First-principles data

Task: estimate the hybrid DFT (HSE06) result for SrHgGeSe4 (space group Ama2, no. 40).
Answer: theoretical band gap 2.1 eV
Experiment gives it an optical gap of 2.42 eV (at an unstated temperature).

Task: estimate the DFT-PBEsol result for Fe6CoGe (space group P4/mmm, no. 123).
Answer: lattice constant a 3.975 Å, lattice constant c 5.717 Å, density 8.578 g/cm³ and mean distance to the nearest neighbour 2.437 Å